First-principles data

Task: estimate the PBEsol result for Y4SnN5 (space group I4/m).
Answer: density of states within about 0.2 eV of the Fermi level 0.255 states/eV per atom

Task: estimate the RPA@r2SCAN result for magnesium polonide (MgPo) (space group No. 216).
Answer: formation energy -0.8 eV per atom

Task: estimate the PBEsol result for LiLa2O3H (space group No. 71).
Answer: calculated smallest direct gap 2.629 eV

As measured, unstrained Al4SiO8 (mullite, Pbam) has a band gap of 7.7 eV (single crystal, electron energy loss).
Q: What does PBEsol give for Al4SiO8 (space group C2/m) (-1.2% biaxial strain in the (001) plane)?
A: The calculated band gap is 4.7 eV.

Q: What does rev-vdW-DF2 give for CuAg3Mo2Te8 (space group No. 22)?
A: The volume is 31 Å³ per atom.

Q: What does TM give for Mg4Hg2STe5 (space group No. 156)?
A: The density of states within about 0.4 eV of the Fermi level is 0.291 states/eV per atom.

Task: estimate the PBEsol result for CdScPS (space group No. 160).
Answer: formation energy -0.8 eV per atom

Experimentally, CrVO4 (Cmcm) at ambient pressure has an ordered moment of 2.1 μB (powder, for Cr, 4.2 K, low-resolution neutron diffraction).
Q: What does PBE0 give for α-MnMoO4-type chromium vanadate (space group No. 12) (at 4.5 GPa)?
A: The largest spin moment on one atom is 2.808 μB.